Dy2O3 (Ia-3): theory against experiment

Shear modulus: calculated: LDA 68 GPa; r²SCAN 68 GPa; r²SCAN+rVV10 67 GPa; HSE06 69 GPa | experiment: 65 GPa (ceramic, 298 K, extrapolated to zero porosity); 64.4 GPa (Mn2O3 type, polycrystal, 298 K, resonance)
Grüneisen parameter at 300 K: calculated: r²SCAN 1.28 | experiment: 1.214 (Mn2O3 type, polycrystal, 298 K)
Lattice constant a: calculated: PBE0 10.6 Å; B3LYP 10.69 Å; HSEsol 10.51 Å; vdW-DF2 10.85 Å; r²SCANh 10.58 Å; HSE06+D3 10.51 Å; HSE06 10.6 Å; r²SCAN 10.6 Å; SCAN 10.55 Å; vdW-DF-cx 10.57 Å; PBEsol 10.54 Å; PBE 10.67 Å; BEEF-vdW 10.71 Å; LDA 10.45 Å | experiment: 10.667 Å (cubic C-type (bixbyite)); 10.665 Å (cubic C-type (bixbyite))
Static dielectric constant: calculated: r²SCAN 12.8; PBE0 12.6 | experiment: 14; 11.1 (cubic, Mn2O3 type)
Bulk modulus: calculated: LDA 167 GPa; HSE06 153 GPa; r²SCAN 156 GPa; r²SCAN+rVV10 160 GPa | experiment: 150.6 GPa (polycrystal, sonic resonance); 144 GPa (powder, sonic resonance); 150 GPa (293 K); 149.51 GPa (Mn2O3 type, polycrystal, 298 K, isothermal, resonance)
Young's modulus: calculated: r²SCAN 177 GPa; LDA 180 GPa; HSE06 180 GPa; r²SCAN+rVV10 177 GPa | experiment: 170 GPa (nonporous); 169.1 GPa (polycrystal, sonic resonance)
Highest zone-center phonon (calculated without LO-TO splitting): calculated: r²SCAN 596 cm⁻¹; PBE0 597 cm⁻¹ | experiment: 589 cm⁻¹ (powder, Raman)
Transverse speed of sound: calculated: r²SCAN 2.85 km/s | experiment: 2.809 km/s (Mn2O3 type, polycrystal, 298 K, resonance)
Density: calculated: LDA 8.69 g/cm³; PBE0 8.33 g/cm³; r²SCAN 8.33 g/cm³; SCAN 8.44 g/cm³; r²SCAN+rVV10 8.4 g/cm³ | experiment: 8.1 g/cm³ (X-ray density); 8300 kg/m³, or 8.3 g/cm³
Longitudinal speed of sound: calculated: r²SCAN 5.44 km/s | experiment: 5.382 km/s (Mn2O3 type, polycrystal, 298 K, resonance)